{"compound": "Al5P3As2", "space_group": "C2", "system": "neutral As vacancy (V_As), 30-atom cell", "method": "DD-r2SCANH", "remark": "doubtful", "theoretical largest eigenvalue gap in the neighborhood of the Fermi level [eV]": 1.014}
{"compound": "FrRb3Te2", "space_group": "P-4m2", "method": "HSE", "theoretical largest eigenvalue gap in the neighborhood of the Fermi level [eV]": 2.347, "theoretical electronic gap between occupied and empty levels [eV]": 2.347}
{"compound": "Ca4Al6O13", "space_group": "I-43m", "system": "Sn substituting for Al, 1 in 12", "method": "HSE", "theoretical largest eigenvalue gap in the neighborhood of the Fermi level [eV]": 3.839, "theoretical electronic gap between occupied and empty levels [eV]": 0.719, "total spin moment ms of the cell [Bohr magnetons]": 1, "maximum local spin moment [Bohr magnetons]": 0.137}
{"compound": "chalcopyrite ZnSnAs2", "method": "HSE", "theoretical largest eigenvalue gap in the neighborhood of the Fermi level [eV]": 0.675, "theoretical electronic gap between occupied and empty levels [eV]": 0.675, "observed": "band gap = 0.75 eV"}
{"compound": "Cd4Zn4SSe7", "space_group": "Pm", "method": "HSE", "theoretical largest eigenvalue gap in the neighborhood of the Fermi level [eV]": 1.845, "theoretical electronic gap between occupied and empty levels [eV]": 1.845}
{"compound": "GeSi7", "space_group": "R3m", "system": "In incorporated on the Si sublattice (In_Si) (site 12 of 14), 1 in 42", "method": "r²SCAN", "theoretical largest eigenvalue gap in the neighborhood of the Fermi level [eV]": 0.307, "theoretical electronic gap between occupied and empty levels [eV]": 0.000}
{"compound": "Rb2PdF3Br", "space_group": "Amm2", "system": "neutral Rb vacancy, 28-atom cell", "method": "DD-r2SCANH", "remark": "doubtful: a hybrid seldom loses a moment, so this one has probably kept a false state from its start", "theoretical largest eigenvalue gap in the neighborhood of the Fermi level [eV]": 4.287, "theoretical electronic gap between occupied and empty levels [eV]": 0.000, "total spin moment ms of the cell [Bohr magnetons]": 0.000, "maximum local spin moment [Bohr magnetons]": 0.072}
{"compound": "MgCd3Te4", "space_group": "Amm2", "method": "GAM", "theoretical largest eigenvalue gap in the neighborhood of the Fermi level [eV]": 1.100, "theoretical electronic gap between occupied and empty levels [eV]": 1.100}